Within HSEsol, GeSi2C3 (P63mc) is found to have a calculated minimum direct band gap of 4.190 eV.
Within r²SCAN, TaWS<sub>3</sub>Te (P3m1, trigonal) is found to have a density of states within about 0.2 eV of the Fermi energy of 0.456 states/eV per atom.
GeSi<sub>3</sub> (Fmm2, orthorhombic) (-1.5% uniaxial strain along [001]) was studied in GFN1-xTB (tight binding), where its E<sub>strained</sub> − E<sub>unstrained</sub> equals 1.194 meV per atom and its uniaxial normal stress (compression negative) equals -1.060 GPa.
Within RPBE, IrCuAl6 (P-6m2) (at 1.5 GPa) is found to have a cell volume per atom of 16 Å³/atom.
Within GGA-PBE, BaCaSn<sub>2</sub>O<sub>6</sub> (Pm, monoclinic) (remark: doubtful: it includes the strain energy of another functional's geometry) is found to have an E<sub>form</sub> of -2.1 eV atom⁻¹.
NiCuSn<sub>2</sub> (Pnnm, orthorhombic) was studied in WC (remark: without LO-TO splitting), where its highest phonon wavenumber at q = 0 (without LO–TO splitting) equals 262 cm⁻¹.
Within GGA-PBEsol, Hf<sub>2</sub>TiVO<sub>8</sub> (Cm, monoclinic) (+3.6% biaxial strain in the (001) plane) is found to have a maximum site-projected spin moment of 0.972 μ_B and a mean biaxial stress (tension positive) of 7.592 GPa.
CoCu (P3m1, trigonal) (+0.75% biaxial strain in the (0001) plane) was studied in MEAM (force field), where its cell volume per atom equals 12 Å³/atom.
Sc<sub>6</sub>NiTe<sub>2</sub> (P-62m, hexagonal) was studied in SCAN (remark: doubtful: it includes the strain energy of another functional's geometry), where its E<sub>form</sub> equals -0.7 eV atom⁻¹.
GaAlNP (P3m1, trigonal) (+1.6% biaxial strain in the (0001) plane, other dimensions held) was studied in GGA-PBE (remark: without LO-TO splitting), where its highest phonon wavenumber at q = 0 (without LO–TO splitting) equals 670 cm⁻¹.
Within GGA-PBE, ZrWO<sub>4</sub>F<sub>2</sub> (Pmmm, orthorhombic) is found to have a cell volume per atom of 16 Å³/atom.
beta-gallium monoselenide (started as P63/mmc) was studied in PBE+D3(BJ), where its relative energy E<sub>rel</sub> (reference: P-6m2 structure) equals 0.70 meV per atom.
V<sub>2</sub>STe<sub>2</sub> (P3m1, trigonal) (-3.6% biaxial strain in the (0001) plane) was studied in MACE-MPA-0 (machine-learned potential), where its E<sub>strained</sub> − E<sub>unstrained</sub> equals 21.88 meV per atom and its mean biaxial stress (tension positive) equals -4.232 GPa.
ZrRuNiSi2 (I-4m2) was studied in GGA-PBE, where its density of states within about 0.2 eV of the Fermi energy equals 0.495 states/eV per atom, its direction-averaged ω<sub>p</sub> equals 4.458 eV, its Drude ħω_p (ab-plane component) equals 3.841 eV, its c-axis unscreened plasma energy equals 5.487 eV, its orientation-averaged ρλ product equals 12.61 10⁻¹⁶ Ω m² and its ρ<sub>0λ</sub> within the basal plane equals 15.87 10⁻¹⁶ Ω m².
Experiment gives ZrSiO4 (zircon, I41/amd) a formation enthalpy of -2033.4 kJ/mol. Within GGA-PBE, zirconium(IV) silicate (C2, monoclinic) is found to have an E<sub>form</sub> of -3.0 eV atom⁻¹.
Within HSE, LiNbS<sub>3</sub> (P4mm, tetragonal) (remark: doubtful: the gap is so narrow that the bands may be crossed or inverted) is found to have a calculated minimum direct band gap of 1.214 eV.
Within GGA-PBE, a sheet of NbWTe4 (+2% biaxial strain in its plane) is found to have a calculated band gap of 0.0 eV.
Experimentally, WMoSe4 (alloy, P63/mmc) has a smallest direct gap of 1.6 eV (80 K, reflectance). WMoSe<sub>4</sub> (P-3m1, trigonal) was studied in HSE06@PBE, where its calculated minimum direct band gap equals 1.790 eV.
An isolated sheet of BiAsSTe<sub>2</sub> was studied in HSE06@PBE (remark: doubtful), where its E<sub>vac</sub> − E<sub>CBM</sub> equals 4.0 eV.
Within PET-OMat-S (machine-learned potential), VSiC2 (P3m1) is found to have a VRH shear modulus G of 77.51 GPa, a Young's modulus (Voigt–Reuss–Hill average) of 205.4 GPa, an elastic constant C<sub>11</sub> of 344.4 GPa, an elastic constant C<sub>12</sub> of 116.1 GPa, an elastic constant C<sub>13</sub> of 118.5 GPa and an elastic constant C<sub>33</sub> of 366.5 GPa.
HfZrTi2S8 (Pm) (-3.6% biaxial strain in the (001) plane, other dimensions held) was studied in GGA-PBEsol, where its average nearest-neighbour interatomic distance equals 2.426 Å, its shortest center-to-vertex distance in the S coordination polyhedron equals 2.362 Å and its maximum first-shell S–neighbour separation r<sub>max</sub> equals 2.778 Å.
Within LDA, CoNiCu (P3m1, trigonal) (+1.5% biaxial strain in the (10-10) plane) is found to have a calculated band gap of 0.0 eV.
Sr<sub>2</sub>PtTeO<sub>6</sub> (C2/m, monoclinic) was studied in GGA-PBEsol, where its length of lattice vector a equals 10.84 Å, its b-axis lattice constant equals 5.472 Å, its unit-cell parameter c equals 5.840 Å, its volumetric mass density equals 6.199 g/cm^3, its average nearest-neighbour interatomic distance equals 2.059 Å and its angle between the a and c axes of the conventional cell equals 113.3 deg.
Within GGA-PBE, Mo<sub>6</sub>GaAl (Pm-3, cubic) is found to have a density of states within about 0.2 eV of the Fermi energy of 0.442 states/eV per atom.